DFT (PBE) predicts that Al2Ga2P3As (Amm2) (1 + 1 superlattice) has a density of 3.484 g/cm³, a ⟨dNN⟩ of 2.394 Å, a cell parameter a of 3.936 Å, a cell length b of 7.871 Å, a unit-cell parameter c of 11.12 Å and a mean bond length at the Ga site for 4-fold coordination of 2.413 Å.

DFT (PBEsol) predicts that CuNiMnIn (P4/mmm) (2 + 2 superlattice) has a density of 8.851 g/cm³, a ⟨dNN⟩ of 2.601 Å, a cell parameter a of 4.233 Å, a unit-cell parameter c of 12.23 Å, a mean bond length at the Ni site for 8-fold coordination of 2.583 Å and a mean bond length at the Cu site for 8-fold coordination of 2.639 Å.

DFT (PBE) predicts that rock-salt AlAs (Fm-3m) has a density of 4.532 g/cm³, a ⟨dNN⟩ of 2.653 Å, a cell parameter a of 5.305 Å and a mean bond length at the As site for 6-fold coordination of 2.653 Å. Experimentally, AlAs (zincblende, F-43m) has a density of 3.76 g/cm³.

DFT (PBE) predicts that AgCuIn2Se2S2 (C2) (1 + 1 superlattice) has a density of 5.136 g/cm³, a ⟨dNN⟩ of 2.439 Å, a cell parameter a of 8.221 Å, a cell length b of 11.77 Å, a unit-cell parameter c of 5.833 Å and a conventional-cell β of 134.4 °.

DFT (PBEsol) gives YAl2SiGe (P3m1) (3 + 3 superlattice) a density of 4.052 g/cm³, a ⟨dNN⟩ of 2.595 Å, a cell parameter a of 4.204 Å, a unit-cell parameter c of 19.56 Å, a mean bond length at the Ge site for 4-fold coordination of 2.528 Å and a mean bond length at the Si site for 4-fold coordination of 2.504 Å.

DFT-LDA predicts that Ge2N2O (Cmc21) has a density of 4.609 g/cm³, a ⟨dNN⟩ of 1.789 Å, a cell parameter a of 9.296 Å, a cell length b of 5.751 Å, a unit-cell parameter c of 5.102 Å and a mean bond length at the Ge site for 4-fold coordination of 1.813 Å. As measured, Ge2N2O (Cmc21) has a = 9.312, b = 5.755, c = 5.105 Å (diffraction, on the paper's own axes).

DFT (PBE) predicts that CaSrSi (Pnma) has a density of 2.799 g/cm³, a ⟨dNN⟩ of 3.091 Å, a cell parameter a of 7.563 Å, a cell length b of 5.090 Å, a unit-cell parameter c of 9.602 Å and a mean bond length at the Sr site for 4-fold coordination of 3.182 Å. Experimentally, it has a = 8.108, b = 4.944, c = 9.17 Å (diffraction, on the paper's own axes).

DFT (PBE) predicts that Al3Ga3P2As4 (P-4m2) (1 + 1 superlattice) has a density of 3.977 g/cm³, a ⟨dNN⟩ of 2.439 Å, a cell parameter a of 4.007 Å, a unit-cell parameter c of 16.95 Å, a mean bond length at the Al site for 4-fold coordination of 2.446 Å and a mean bond length at the Ga site for 4-fold coordination of 2.457 Å.

DFT (PBEsol) gives Pb2Sn2Se2TeS (P4/mmm) (1 + 1 superlattice) a density of 7.172 g/cm³, a ⟨dNN⟩ of 2.961 Å, a cell parameter a of 4.303 Å, a unit-cell parameter c of 12.12 Å, a mean bond length at the Te site for 6-fold coordination of 3.090 Å and a mean bond length at the S site for 6-fold coordination of 2.987 Å.

DFT-LDA predicts that NbMoCr2Al2C2 (P3m1) (1 + 1 superlattice) has a density of 6.383 g/cm³, a ⟨dNN⟩ of 2.162 Å, a cell parameter a of 2.928 Å, a unit-cell parameter c of 12.99 Å, a mean bond length at the Nb site for 3-fold coordination of 2.151 Å and a mean bond length at the Mo site for 3-fold coordination of 2.094 Å.

DFT (PBE) gives Ba2ZrPbO6 (P4/mmm) (1 + 1 superlattice) a density of 7.082 g/cm³, a ⟨dNN⟩ of 2.298 Å, a cell parameter a of 4.287 Å, a unit-cell parameter c of 8.536 Å, a mean bond length at the Zr site for 6-fold coordination of 2.122 Å and a mean bond length at the Pb site for 6-fold coordination of 2.159 Å.

DFT (PBEsol) predicts that MgZnSnSiO6 (R3) (1 + 1 superlattice) has a density of 5.603 g/cm³, a ⟨dNN⟩ of 1.872 Å, a cell parameter a of 5.049 Å, a unit-cell parameter c of 13.39 Å, a mean bond length at the Zn site for 3-fold coordination of 2.001 Å and a mean bond length at the Mg site for 3-fold coordination of 1.987 Å.

DFT-LDA predicts that ordered Cd0.5Zn0.5O (P4/mmm) has a density of 7.753 g/cm³, a ⟨dNN⟩ of 2.235 Å, a cell parameter a of 3.171 Å, a unit-cell parameter c of 4.469 Å and a mean bond length at the Cd site for 6-fold coordination of 2.240 Å.

DFT (PBE) predicts that VW (P4/mmm) (3 + 3 superlattice) has a density of 13.13 g/cm³, a ⟨dNN⟩ of 2.668 Å, a cell parameter a of 3.112 Å, a unit-cell parameter c of 9.194 Å, a mean bond length at the V site for 8-fold coordination of 2.653 Å and a mean bond length at the W site for 8-fold coordination of 2.711 Å.

r2SCAN meta-GGA predicts that ordered In0.25Al0.75P (Amm2) has a density of 3.060 g/cm³, a ⟨dNN⟩ of 2.386 Å, a cell parameter a of 3.943 Å, a cell length b of 7.890 Å, a unit-cell parameter c of 11.15 Å and a mean bond length at the P site for 4-fold coordination of 2.416 Å.

DFT (PBEsol) gives InGaAl2N4 (Pm) (1 + 1 superlattice) a density of 5.165 g/cm³, a ⟨dNN⟩ of 1.923 Å, a cell parameter a of 5.241 Å, a cell length b of 3.221 Å, a unit-cell parameter c of 5.610 Å and a conventional-cell β of 90.35 °.